BiInNi₃Ag (P6̄m2, No. 187) / GGA-PBE / volume: 16.5 Å³/atom
delta-hafnium(III) nitride / LDA / volume: 11.0 Å³/atom [observed: volume 11.53 Å³/atom (diffraction)]
Pb₂Cu₃Ag₃ (Pmm2, No. 25) / PET-OMat-S (machine-learned potential) / volume: 18.8 Å³/atom
tantalum(III) nitride (P6₃/mmc, No. 194), ε_biax = -1% in the (112̄0) plane / SevenNet-l3i5 (machine-learned potential) / volume: 10.7 Å³/atom [observed: unstrained TaN (P63/mmc): volume 9.89 Å³/atom (diffraction)]